Computed values

Compound  Symmetry  Method  Atomic volume [Å³/atom]  expt.
monoclinic CdAl2Se4 (cadmium aluminum selenide)  C2, monoclinic  PBEsol  25  CdAl2Se4 (I-4): volume = 25.20 Å³/atom (diffraction)
face-centered cubic rhodium  -  PBEsol+D3(BJ)-ATM  13  volume = 13.75 Å³/atom (diffraction)
tetragonal CoFe3  P4/mmm, tetragonal  MEAM (force field)  12  -
rhombohedral GaTe (gallium telluride)  R3m, rhombohedral  rev-vdW-DF2  31  GaTe (C2/m): volume = 29.94 Å³/atom (diffraction)
hexagonal Hf3Ru3BiP2  P-6, hexagonal  PET-OMat-S (machine-learned potential)  17  -
CdO  F-43m  PBE  17  CdO (Fm-3m): volume = 12.94 Å³/atom (diffraction)
Ti2WN3  C2/m  PBE  10  -
hexagonal ordered InSe0.5S0.5  P-6m2, hexagonal  PET-OMat-S+D3(BJ) (machine-learned potential)  28  -
orthorhombic PdSn  -  PET-OMat-S (machine-learned potential)  20  volume = 18.74 Å³/atom (diffraction)
orthorhombic CdZnSiO4  Imma, orthorhombic  PBE+D3  11  -
monoclinic RhMnS4  P21/c, monoclinic  PBEsol  14  -
trigonal Re2MoO9  P-3m1, trigonal  optB88-vdW  14  -
zinc-blende SiGe  F-43m  r²SCAN  21  -
NiSi2  Fm-3m  PBEsol  13  volume = 13.17 Å³/atom (diffraction)
ZnSiSb2  P3m1  PET-OMat-S (machine-learned potential)  29  -
rhombohedral Hg2AsI  R3m, rhombohedral  PET-OMAD-S (machine-learned potential)  33  -
ZrTi3SO7  Cm  SevenNet-0+D3(BJ) (machine-learned potential)  13  -
trigonal Mg3ZnCd2Te6  P31m, trigonal  PBEsol  33  -
monoclinic ordered Hf0.5Ti0.5Si  P21/m, monoclinic  PET-MAD-S 1.6 (machine-learned potential)  16  -
monoclinic BaNCSCl  P21/m, monoclinic  PBEsol  23  volume = 23.32 Å³/atom (diffraction)
cubic LiCu3  Pm-3m, cubic  PBE  12  -
orthorhombic NiFe  Pmma, orthorhombic  PBEsol  11  NiFe (P4/mmm): volume = 11.49 Å³/atom (diffraction)
orthorhombic Al3As2Sb  Imm2, orthorhombic  WC  25  -
CdMg2ZnSe4  P-42m  PBE  27  -